(100)-oriented Al5P4As surface (I-4, No. 82), thickness t = 13.1 Å / DFT-PBEsol / surface energy: 1.5 J m-2
Ti4CN3 (P-3m1), neutral N vacancy (site 2 of 2), 32-atom cell / PW91 / DOS near EF (about ±0.4 eV): 0.309 states/eV per atom
GeSb2Se4 (R3m, No. 160), neutral Ge antisite on the Se site (Ge_Se) (next to 3 Sb), 28-atom supercell, elemental reference states / rev-vdW-DF2 / formation energy E_f: 1.1 eV
(110)-oriented TaNbRu2 surface (P4/mmm, No. 123), thickness t = 10.7 Å / DFT-PBEsol / workfunction: 4.6 eV
ZnTe (P6222), neutral Te vacancy, 24-atom cell / PBEsol+D3 / calculated largest energy gap near the Fermi level: 0.643 eV / calculated E_LUMO − E_HOMO: 0.643 eV; vs experimental value: undoped ZnTe (F-43m): band gap = 2.39 eV (2 K)
rock-salt LaSb (Fm-3m), (001) surface, 16.1 Å film / DFT-PBEsol / DOS near EF (about ±0.2 eV): 0.117 states/eV per atom
(11-20)-oriented In5As4Sb surface (R3m, No. 160), thickness t = 4.4 Å / DFT (LDA) / ionization energy: 5.1 eV
Ge3Si (P3m1, No. 156), substitutional Al impurity at the Si site (Al_Si) (site 1 of 2), sublattice concentration 1/8 / SevenNet-l3i5 (machine-learned potential) / energy of substitution: 0.1 eV
CdHgSeTe (P3m1, No. 156), neutral vacant Se site (Va_Se), 36-atom supercell, elemental reference states / DFT-PBE (remark: doubtful: it includes the strain energy of another functional's geometry) / formation energy E_f: 1.0 eV
TiNbAl6 (Cmmm), neutral Nb vacancy, 32-atom cell / DFT-PBEsol / average nearest-neighbor outward relaxation at the defect site: -0.017 Å / largest displacement of a host atom: 0.123 Å
6R-tantalum diselenide, 2D slab, 3 monolayers / DFT-r2SCAN / DOS near EF (about ±0.2 eV): 0.576 states/eV per atom
(100)-oriented YIrCoSi2 surface (I-4m2, No. 119), thickness t = 9.9 Å / DFT-PBE / nearest-neighbor distance averaged over all atoms: 2.453 Å / slab thickness between the outermost nuclei: 8.264 Å / minimum distance between any two atoms: 2.273 Å
Ni3Sn2Sb2 (C2/m, No. 12) / DFT (LDA) / lowest Γ-point phonon frequency excluding acoustic modes (imaginary reported as negative): 97.67 cm^-1
Cd2HgS2Se (Cm, No. 8), neutral Li interstitial (Li_i), cell size N_atoms = 36 / DFT (LDA) / largest displacement of a host atom: 0.162 Å
(010)-oriented In2AlP3 surface (Cc, No. 9), thickness t = 6.1 Å / DFT-PBEsol / surface energy: 0.9 J m-2
(100)-oriented SnSi2Ge3 surface (I-4m2, No. 119), d_slab = 6.1 Å, hydrogen termination / DFT (LDA) / ionization energy: 4.4 eV